Calculated properties

We ran PET-OMat-S (machine-learned potential) on GaAlSb2 [P-4m2] and found that its atomic volume is 30.1 Å³ per atom. We ran MACE-MPA-0 (machine-learned potential) on SiGe3O8 [P-4m2] and found that its atomic volume is 20.2 Å³ per atom. We ran PET-MAD-S 1.6 (machine-learned potential) on B2 MgAg [Pm-3m] and found that its atomic volume is 18.0 Å³ per atom. When it is measured, the volume is 16.85 Å³/atom (diffraction). When Cu2O [Pn-3m] is calculated with vdW-DF2, the atomic volume is 14.5 Å³ per atom. In experiments on it, the volume is 12.97 Å³/atom (diffraction).